Task: estimate the vdW-DF-cx result for cyanospinel K2ZnC4N4.
Answer: unit-cell edge length a 12.552 Å
When K2ZnC4N4 (Fd-3m) is measured, a = 12.57 Å (H1_1 (spinel type), diffraction).

Q: What does HSEsol give for scheelite-type BaWO4 [I41/a]?
A: The unit-cell edge length a is 5.598 Å and the cell length c is 12.492 Å.
As measured, BaWO4 (I41/a) has a = 5.61, c = 12.71 Å.

Task: estimate the revPBE result for hcp Mg.
Answer: unit-cell edge length a 3.224 Å and cell length c 5.236 Å
Measurements on it find a = 3.2 Å (hcp).

Q: What does r2SCAN0 give for InTbO3 [No. 185]?
A: The unit-cell edge length a is 6.277 Å and the cell length c is 12.213 Å.
In experiments on it, a = 6.309, c = 12.307 Å (273 K, diffraction).

Q: What does revPBE+D3 give for EuLiPSe4 [No. 40]?
A: The unit-cell edge length a is 9.615 Å, the b-axis length is 9.658 Å and the cell length c is 7.103 Å.
Experimentally, EuLiPSe4 (Ama2) has a = 10.559, b = 10.415, c = 6.492 Å (crystal structure refinement, on the paper's own axes).

Q: What does revPBE give for calcite-type GaBO3?
A: The unit-cell edge length a is 4.651 Å and the cell length c is 14.575 Å.
In the lab, it shows a = 4.571, c = 14.192 Å (single crystal, 293 K, single-crystal X-ray diffraction).

Q: What does PBEsol give for EuCdGeSe4 [Ama2]?
A: The unit-cell edge length a is 10.557 Å, the b-axis length is 10.383 Å and the cell length c is 6.634 Å.
When it is measured, a = 10.752, b = 10.627, c = 6.674 Å (293 K, X-ray diffraction, on the paper's own axes).

Task: estimate the PBE+U result for alpha-W2LuKO8.
Answer: unit-cell edge length a 10.867 Å, b-axis length 10.401 Å, cell length c 7.531 Å and angle between the a and c axes 131.06 deg
As measured, it has a = 10.576, b = 10.214, c = 7.487 Å (single crystal, single-crystal X-ray diffraction, on the paper's own axes).

Q: What does revPBE+D3 give for Ca10Ge16B6O51 [No. 32]?
A: The unit-cell edge length a is 15.202 Å, the b-axis length is 26.507 Å and the cell length c is 4.748 Å.

Q: What does optB88-vdW give for ReCl3 [No. 166]?
A: The unit-cell edge length a is 10.310 Å and the cell length c is 20.044 Å.
In experiments on it, a = 10.33, c = 20.36 Å (diffraction).

Q: What does revPBE+D3 give for eta-Ni3Ti [No. 194]?
A: The unit-cell edge length a is 5.013 Å and the cell length c is 8.181 Å.
When Ni3Ti (P63/mmc) is measured, a = 5.109, c = 8.299 Å (η (hexagonal)).

Q: What does RPBE give for HoIr [Pm-3m]?
A: The unit-cell edge length a is 3.437 Å.
Measurements on it find a = 3.383 Å (CsCl type).